## CrNbS2O10 (P4)
AM05 results
calculated band gap: 0.00 eV

## Rb4KNaAu2O2 (P4/mmm)
HSE03 results
calculated band gap: 1.15 eV

## Li2NbSbO6 (R3), R3 order with 100% unlike pairs
r²SCAN results
calculated band gap: 3.44 eV

## MnBi2Te4 (R-3m), +3% uniaxial strain along [11-20]
LDA results
remark: not the ground state
calculated band gap: 0.23 eV
observed: unstrained MnBi2Te4 (R-3m): band gap 0.17 eV (single crystal, 30 K, infrared interband onset)

## TiBiAl2O6 (R3)
HSEsol results
calculated band gap: 0.00 eV

## Lu2CH2 (I-4m2), on the lattice of Y2CH2
HSE06 results
calculated band gap: 1.29 eV

## Pb2TiSnO6 (Amm2)
MS2 results
calculated band gap: 2.15 eV

## perovskite RbMnF3 (Pm-3m), -4.5% biaxial strain in the (001) plane
mBJ results
remark: doubtful
calculated band gap: 1.15 eV

## CoCuGeSi (Pmc21), +2.4% uniaxial strain along [010]
r2SCAN+rVV10 results
calculated band gap: 0.00 eV

## tungsten diphosphide (WP2) (P63/mmc)
PBE results
calculated band gap: 0.00 eV
observed: WP2 (Cmc21): band gap 0 eV (a metal, no gap)

## BaPbTiSnO6 (P42/mmc)
HSE06 results
calculated band gap: 4.00 eV

## aluminium sulphide (Al2S3) (P61), at 2 GPa
HSE06@PBE results
calculated band gap: 3.92 eV
observed: Al2S3 (P61) at ambient pressure: band gap 4.1 eV